Computed values

rev-vdW-DF2 gives V₂Mo₂STe₇ in P3m1 (ε_[0001] = -0.5%, uniaxial) a mean density of states in a window of roughly ±0.4 eV centred on EF of 0.464 states/eV per atom, a spin polarisation in the vicinity of the Fermi level of -11.72 %, a largest atomic spin magnetic moment of 0.808 μB, a strain energy of 0.094 meV/atom and a σ (uniaxial, tension positive) of -0.194 GPa.

AM05 gives L12-ordered Pt₃Co (all spins aligned parallel) a mean density of states in a window of roughly ±0.4 eV centred on EF of 1.345 states/eV per atom, a spin polarisation in the vicinity of the Fermi level of -42.61 % and a largest atomic spin magnetic moment of 1.875 μB. Measurements on Pt3Co (Pm-3m) find an ordered moment of 1.64 μB (for Co, polarized neutron diffraction).

hybrid DFT (HSE06) predicts that PtTaSi in Pnma has a mean density of states in a window of roughly ±0.4 eV centred on EF of 0.385 states/eV per atom.

LAK gives Cu₃Si₂GeP₆ in C2 a mean density of states in a window of roughly ±0.4 eV centred on EF of 0.323 states/eV per atom.

DFT (r2SCAN) predicts that CrAuTe₂ in Cm (remark: not the ground state) has a mean density of states in a window of roughly ±0.4 eV centred on EF of 0.314 states/eV per atom and a largest atomic spin magnetic moment of 3.371 μB.

DFT (r2SCAN) gives In₅CdY₆ in Cmmm a mean density of states in a window of roughly ±0.4 eV centred on EF of 0.527 states/eV per atom.

optB88-vdW gives In₃AgZn₂Ba₆ in Immm a mean density of states in a window of roughly ±0.4 eV centred on EF of 0.793 states/eV per atom.

DFT (r2SCAN) predicts that MnAu5Al in P4/mmm has a mean density of states in a window of roughly ±0.4 eV centred on EF of 0.307 states/eV per atom and a largest atomic spin magnetic moment of 4.508 μB.

DFT (PBEsol) predicts that V₂O₅ in Pmma has a mean density of states in a window of roughly ±0.4 eV centred on EF of 0.176 states/eV per atom.

hybrid DFT (HSE06) predicts that AgCr₆Se₈ in R3̄ (fixed Mo₆AgSe₈ cell) has a mean density of states in a window of roughly ±0.4 eV centred on EF of 0.270 states/eV per atom.

DFT (PBEsol) predicts that SrCa3Ru2Ga2 in Cm (+2.25% shear strain between [010] and [100]) has a mean density of states in a window of roughly ±0.4 eV centred on EF of 0.677 states/eV per atom, a strain energy of 0.860 meV/atom and a shear stress component of 0.404 GPa.

DFT (PBEsol) predicts that Pt₂MnZr in Pmmm (remark: not the ground state) has a mean density of states in a window of roughly ±0.4 eV centred on EF of 0.850 states/eV per atom and a largest atomic spin magnetic moment of 2.687 μB.

LAK gives Ag₂MgSiTeSe₃ in Cc a mean density of states in a window of roughly ±0.4 eV centred on EF of 0.364 states/eV per atom.

DFT (r2SCAN) predicts that Nb₂ScLuSi₂ in P4mm has a mean density of states in a window of roughly ±0.4 eV centred on EF of 0.725 states/eV per atom.

DFT-LDA gives CuSrO₆I in P3̄1c (remark: doubtful: the average over energy may be far from the value at the Fermi level itself, and can even change the other way) a mean density of states in a window of roughly ±0.4 eV centred on EF of 0.560 states/eV per atom.

DFT-LDA gives Al₄Co₅Ti₃ in Pmm2 a mean density of states in a window of roughly ±0.4 eV centred on EF of 0.758 states/eV per atom, a spin polarisation in the vicinity of the Fermi level of -3.87 % and a largest atomic spin magnetic moment of 0.235 μB.